Calculated properties

Formula & Symmetry & System & expt. & Functional & Result \\
\hline
rhombohedral Al$_{2}$Ga$_{2}$B$_{3}$As$_{7}$ & R3m & at 15 gigapascals & - & GGA-PBEsol & average volume per atom 16.4 Å3/atom \\
monoclinic Zn$_{2}$Pb$_{4}$S$_{3}$Se$_{3}$ & C2/m & - & - & vdW-DF-cx & theoretical minimum direct band gap 0.452 eV \\
tetragonal Pt$_{3}$CrY$_{2}$Si$_{4}$ & P$\bar{4}$m2 & - & - & SevenNet-l3i5 (machine-learned potential) & C$_{44}$ 38.98 GPa; VRH Poisson's ratio 0.383; polycrystalline longitudinal sound velocity 4.643 km/s; S-wave velocity of the polycrystalline material 2.020 km/s; elastic-constant Debye temperature T$_{D}$ 263.1 K \\
monoclinic Pt$_{7}$Zr$_{2}$ & C2/m & - & - & GGA-PBEsol & mean radius of the first coordination shell around the platinum site 2.791 Å \\
Zr2TeSe & P21/m & - & - & PET-OMat-S (machine-learned potential) & ΔE vs. Pmc21 order -20.81 meV per atom \\
MoB-type tungsten monoboride & - & +1% biaxial strain in (110), no Poisson relaxation & - & PET-OMat-S (machine-learned potential) & strain-induced change in total energy 5.129 meV per atom; mean biaxial stress (tension positive) 7.576 GPa \\
rock-salt calcium oxide & Fm$\bar{3}$m & biaxially strained by -2.4% in the (110) plane & unstrained CaO (Fm-3m): volume = 13.94 Å³/atom (298 K, diffraction) & rigid-ion Morse (force field) & average volume per atom 13.2 Å3/atom \\
rhombohedral ZrBiLaPbO$_{6}$ & R3 & - & - & HSE06 hybrid DFT & D$_{calc}$ 7.692 g/cc; nearest-neighbor distance averaged over all atoms 2.175 Å; lattice constant a 6.100 Å; lattice parameter c 14.92 Å; ⟨d⟩ from the Pb site to its 6 NNs 2.532 Å \\
rhombohedral Pd$_{3}$IrY$_{2}$ & R$\bar{3}$m & - & - & r2SCAN meta-GGA & electronic DOS in a window of about ±0.2 eV centered on the Fermi energy 0.721 states/eV per atom \\
monoclinic Tl$_{3}$K$_{2}$RbI$_{6}$ & C2/m & - & - & GGA-PBEsol & harmonic mean of the directional hole effective masses 1.111 m_0 \\
orthorhombic Ga$_{3}$PdPt$_{2}$YCa$_{2}$ & Amm2 & at 3 gigapascals & - & HSE06 hybrid DFT & theoretical band-gap energy 0.00 eV \\
triclinic ZrSn$_{2}$Ge$_{3}$Se$_{12}$ & P1 & - & - & MACE-MPA-0 (machine-learned potential) & wavenumber of the lowest-lying optical phonon at the Brillouin zone centre (negative if imaginary) 25.90 cm⁻¹ \\
Sc4Ag2AuAl & R-3m & - & - & DFT-LDA & average volume per atom 18.4 Å3/atom \\
tetragonal AuMn$_{3}$N & P$\bar{4}$m2 & - & - & r2SCAN meta-GGA & lattice constant a 4.074 Å; lattice parameter c 3.965 Å; D$_{calc}$ 9.480 g/cc; nearest-neighbor distance averaged over all atoms 2.169 Å; shortest Au–neighbor distance in the first coordination shell 2.802 Å; longest center-to-vertex distance in the Au coordination polyhedron 2.884 Å \\
monoclinic GaZnAgS$_{3}$ & Cm & - & - & HLE17 & CBM effective mass 0.25 m_0 \\
hexagonal Ga$_{2}$Ti$_{6}$P & P$\bar{6}$2m & - & - & PET-OMat-S (machine-learned potential) & heat of formation -0.66 eV per atom \\